SrSi2-type BaSi2, +1.5% axial strain in the [001] direction by DFT (r2SCAN) (remark: without LO-TO splitting) → top optical phonon 348 cm-1; vs measured: BaSi2 (orthorhombic, Pnma): highest zone-centre phonon 486 cm⁻¹ (film, Raman microscopy)
ZrSeTe (P63mc) by r²SCAN+D3(BJ) → density of states within about 0.2 eV of the Fermi level 0.141 states/eV per atom
YLa (P-6m2) by PET-OMat-S (machine-learned potential) → volume 35.2 Å³/atom
HfNbAsP (P63mc) by vdW-DF3-opt1 → density of states within about 0.2 eV of the Fermi level 0.441 states/eV per atom
ScCu5 (F-43m) by DFT-LDA → density of states within about 0.2 eV of the Fermi level 0.569 states/eV per atom
BaGaH5 (P21) by DFT-LDA (remark: doubtful: this method may have relaxed the cell to another structure than the given one) → volume 12.2 Å³/atom
SrPbAlTaO6 (F-43m) by DFT (PBEsol) → mean electronic relative permittivity 5.486, long-wavelength refractive index (mean over directions) 2.342, birefringence (extraordinary less ordinary index) 0.000
ordered BePbP1.5Sb0.5 (C2) by DFT (r2SCAN) → density 5.893 g/cm³, mean distance to the nearest neighbour 2.335 Å, lattice constant a 12.62 Å, lattice constant b 5.681 Å, lattice constant c 5.652 Å, β of the conventional cell 115.8 °
BSi2As (I-42d) by DFT (PBEsol) → elastic constant C44 102.5 GPa, Poisson's ratio (Hill average) 0.200, Vickers hardness (empirical estimate) 12.65 GPa, longitudinal speed of sound in a polycrystal 7.826 km/s, transverse speed of sound in a polycrystal 4.795 km/s, elastic Debye temperature 623.3 K
ordered Zr0.5Ti1.5N2O (Amm2) by r²SCAN+D3(BJ)-ATM (remark: doubtful) → mean electron mass 0.35 m_e
Sc2SiTe (R3m), in the unit cell of Sc2GeTe by DFT (r2SCAN) → mean distance to the nearest neighbour 2.793 Å, mean distance from the Si site to its 6 nearest neighbours 2.727 Å
ordered Cd0.75Hg0.25S (R3m) by AM05 → theoretical smallest direct gap 0.733 eV
Ru2CoAl4 (R-3m) by PET-OMat-S (machine-learned potential) (remark: without LO-TO splitting) → top optical phonon 340 cm-1
YLuH4 (P4/mmm), 1/1 superlattice by HISS+SOC → volume 11.0 Å³/atom
MnGa2SO3 (P1) by DFT (r2SCAN) (remark: not the ground state) → net moment 0.71 μB/atom
Hf3Al2B4 (R32) by BEEF-vdW → volume 12.5 Å³/atom